Formula, Space group, Case, Theory, Result, experimental value
B1 tantalum carbide, -, -, DFT (PBEsol), elastic constant C44 183.0 GPa; Poisson's ratio (Hill average) 0.228; longitudinal speed of sound in a polycrystal 6.685 km/s; transverse speed of sound in a polycrystal 3.970 km/s; elastic Debye temperature 589.7 K, "C44 153 GPa (B1, single crystal, ultrasonics), Poisson's ratio 0.24 (298 K), Debye temperature 616 K (calorimetric, per gram-atom basis, average or preferred value, low-temperature heat capacity)"
GeSSe, P3m1, -, PET-OMat-S+D3(BJ) (machine-learned potential), elastic constant C44 7.19 GPa; Poisson's ratio (Hill average) 0.297, -
matlockite-type PbFI, -, -, PET-OMAD-S (machine-learned potential), elastic constant C44 3.33 GPa; Poisson's ratio (Hill average) 0.262; longitudinal speed of sound in a polycrystal 1.857 km/s; transverse speed of sound in a polycrystal 1.054 km/s; elastic Debye temperature 117.1 K, -
rock-salt NbC, Fm-3m, at 7.5 GPa, DFT (PBEsol), elastic constant C44 175.4 GPa; Poisson's ratio (Hill average) 0.236; longitudinal speed of sound in a polycrystal 8.988 km/s; transverse speed of sound in a polycrystal 5.281 km/s; elastic Debye temperature 789.4 K, "NbC (Fm-3m) at ambient pressure: Poisson's ratio 0.22 (298 K), Debye temperature 742 K (from elastic constants, per gram-atom of alloy); NbC (rock salt, Fm-3m) at ambient pressure: C44 150 GPa (single crystal)"
MoCoNiCu, I-4m2, -, PET-OMat-S (machine-learned potential), elastic constant C44 103.7 GPa; Poisson's ratio (Hill average) 0.348; longitudinal speed of sound in a polycrystal 5.685 km/s; transverse speed of sound in a polycrystal 2.741 km/s; elastic Debye temperature 400.3 K, -
Au2AgSn, P-6m2, -, DFT (PBEsol), "elastic constant C44 28.17 GPa; Drude plasma energy (mean over directions) 7.046 eV; Drude plasma energy (in the basal plane) 7.312 eV; Drude plasma energy (along c) 6.482 eV; resistivity times mean free path, ρλ (mean over directions) 9.498 10⁻¹⁶ Ω m²; resistivity times mean free path, ρλ (in the basal plane) 9.414 10⁻¹⁶ Ω m²", -
strontium hydride bromide, P4/nmm, -, PET-OMAD-S (machine-learned potential), elastic constant C44 25.75 GPa; highest zone-centre vibration of the computed cell 928.0 cm⁻¹; Poisson's ratio (Hill average) 0.243; longitudinal speed of sound in a polycrystal 3.821 km/s; transverse speed of sound in a polycrystal 2.226 km/s; elastic Debye temperature 267.3 K, -
Al2GaP2As, I-4m2, -, GFN1-xTB (tight binding), elastic constant C44 45.72 GPa; Poisson's ratio (Hill average) 0.281; Vickers hardness (empirical estimate) 5.298 GPa; longitudinal speed of sound in a polycrystal 5.896 km/s; transverse speed of sound in a polycrystal 3.257 km/s; elastic Debye temperature 386.7 K, -
HfRuNiSi2, I-4m2, -, PET-OMat-S (machine-learned potential), elastic constant C44 79.10 GPa; Poisson's ratio (Hill average) 0.310; longitudinal speed of sound in a polycrystal 5.714 km/s; transverse speed of sound in a polycrystal 3.000 km/s; elastic Debye temperature 409.5 K, -
Cd2HgSSe2, I-4m2, -, DFT (PBEsol), elastic constant C44 22.47 GPa; Poisson's ratio (Hill average) 0.372; longitudinal speed of sound in a polycrystal 3.478 km/s; transverse speed of sound in a polycrystal 1.568 km/s; elastic Debye temperature 174.8 K, -
HgZn2S3, P3m1, -, PET-OMAD-S (machine-learned potential), elastic constant C44 23.58 GPa; Poisson's ratio (Hill average) 0.331; longitudinal speed of sound in a polycrystal 4.282 km/s; transverse speed of sound in a polycrystal 2.150 km/s; elastic Debye temperature 259.9 K, -
InAlNSb, P3m1, -, PET-OMAD-S (machine-learned potential), elastic constant C44 14.00 GPa; Poisson's ratio (Hill average) 0.392; longitudinal speed of sound in a polycrystal 4.054 km/s; transverse speed of sound in a polycrystal 1.711 km/s; elastic Debye temperature 207.5 K, -
ordered InP0.5As0.5, R-3m, -, MACE-MPA-0 (machine-learned potential), elastic constant C44 37.04 GPa; Poisson's ratio (Hill average) 0.312; longitudinal speed of sound in a polycrystal 4.207 km/s; transverse speed of sound in a polycrystal 2.201 km/s; elastic Debye temperature 260.7 K, -
ordered Ta0.5Nb0.5Ge, P-6m2, -, DFT (PBEsol), "elastic constant C44 14.23 GPa; Drude plasma energy (mean over directions) 4.562 eV; Drude plasma energy (in the basal plane) 4.109 eV; Drude plasma energy (along c) 5.354 eV; resistivity times mean free path, ρλ (mean over directions) 11.08 10⁻¹⁶ Ω m²; resistivity times mean free path, ρλ (in the basal plane) 13.33 10⁻¹⁶ Ω m²", -
KMgSb, P4/nmm, -, DFT (PBEsol), elastic constant C44 11.48 GPa; Poisson's ratio (Hill average) 0.241; longitudinal speed of sound in a polycrystal 3.696 km/s; transverse speed of sound in a polycrystal 2.160 km/s; elastic Debye temperature 226.3 K, -
BeZnSeTe, R3m, -, PET-OMAD-S (machine-learned potential), elastic constant C44 28.28 GPa; Poisson's ratio (Hill average) 0.267; longitudinal speed of sound in a polycrystal 4.435 km/s; transverse speed of sound in a polycrystal 2.500 km/s; elastic Debye temperature 294.6 K, -
MgHgSeTe, R3m, -, PET-OMAD-S (machine-learned potential), elastic constant C44 9.17 GPa; Poisson's ratio (Hill average) 0.381; longitudinal speed of sound in a polycrystal 3.049 km/s; transverse speed of sound in a polycrystal 1.339 km/s; elastic Debye temperature 144.0 K, -
Sr2AsBr, R-3m, -, PET-MAD-S 1.6 (machine-learned potential), elastic constant C44 19.61 GPa; Poisson's ratio (Hill average) 0.232; longitudinal speed of sound in a polycrystal 3.692 km/s; transverse speed of sound in a polycrystal 2.182 km/s; elastic Debye temperature 224.3 K, -
Ru3Ag, P4/mmm, -, MACE-MPA-0 (machine-learned potential), elastic constant C44 83.28 GPa; Poisson's ratio (Hill average) 0.288; longitudinal speed of sound in a polycrystal 5.066 km/s; transverse speed of sound in a polycrystal 2.765 km/s; elastic Debye temperature 373.8 K, -
ordered Mg0.5Cd0.5Te, P-4m2, -, PET-OMAD-S (machine-learned potential), elastic constant C44 15.69 GPa; Poisson's ratio (Hill average) 0.366; longitudinal speed of sound in a polycrystal 3.301 km/s; transverse speed of sound in a polycrystal 1.519 km/s; elastic Debye temperature 157.7 K, -
rock-salt SrS, Fm-3m, -, DFT (PBEsol), elastic constant C44 26.08 GPa; Poisson's ratio (Hill average) 0.233; longitudinal speed of sound in a polycrystal 5.166 km/s; transverse speed of sound in a polycrystal 3.049 km/s; elastic Debye temperature 336.5 K, -
rutile tin dioxide, P42/mnm, -, DFT (PBEsol), elastic constant C44 88.22 GPa; highest zone-centre vibration of the computed cell 733.4 cm⁻¹; Poisson's ratio (Hill average) 0.301, "C44 103.1 GPa (single crystal, 300 K), Poisson's ratio 0.29 (298 K)"
InSn3, I4/mmm, -, PET-OMat-S (machine-learned potential), elastic constant C44 9.95 GPa; highest zone-centre vibration of the computed cell 99.68 cm⁻¹; energy of mixing from In and Sn in the I4/mmm structure -3.079 meV/atom; Poisson's ratio (Hill average) 0.441; longitudinal speed of sound in a polycrystal 2.618 km/s; transverse speed of sound in a polycrystal 0.851 km/s, -
Ti3WAl2C2, P3m1, -, PET-MAD-S 1.6 (machine-learned potential), elastic constant C44 130.6 GPa; Poisson's ratio (Hill average) 0.187; longitudinal speed of sound in a polycrystal 7.003 km/s; transverse speed of sound in a polycrystal 4.344 km/s; elastic Debye temperature 597.1 K, -